Computed values

BMg2Pt4 (space group Cmmm) by HSE03 -> theoretical band-gap energy 0.00 eV
rock-salt indium(III) nitride, -1.6% biaxial strain in the (001) plane by GFN1-xTB (tight binding) (remark: without LO-TO splitting) -> top zone-centre optical mode 287 cm⁻¹ [experiment: InN (F-43m): highest zone-centre phonon 457 cm⁻¹ (film, Raman scattering)]